When Rb₂CdGeSe₄ [Fddd, orthorhombic] is calculated with DFT-HSE06, the theoretical band gap is 2.95 eV.

We ran r²SCANh on Ba8Zn15GeO24 [Fmm2] and found that its theoretical band gap is 1.91 eV.

We ran r²SCAN+rVV10 on Cd₃₆BSe₂₄S₁₂ [P1, triclinic] (no spin) and found that its density is 5.34 g/cm³, its cohesive energy is 2.81 eV/atom and its states at Fermi level is 0.035 per eV per atom.

When Cu₈GeS₆ [Pmn2₁, orthorhombic] is calculated with DFT-r2SCAN, the volume is 15.8 Å³ per atom. When it is measured, the volume is 16.14 Å³/atom (diffraction).

When BaAu₅ [P6/mmm, hexagonal] is calculated with r²SCAN+rVV10, the formation energy is -0.46 eV per atom.

When Cr on Si's site in Be2Si2As3P [C2] is calculated with the study of a defect (r²SCAN, against HSE06's band edges), the defect's formation energy in mid-gap, under the growth that favours it is 1.47 eV.

When ScVO₄ [P-1, triclinic] (ion: Cu, by: interstitial, directions: 1) is calculated with a search for hops corrected in HSE06 (with a learned potential, which alone relaxed some or all structures), the migration barrier for interstitial Cu along the easiest path, by HSE06 is 0.932 eV.

When CuAsSe [Pbcn, orthorhombic] is calculated with DFT-HSE06, the theoretical least direct gap is 0.63 eV.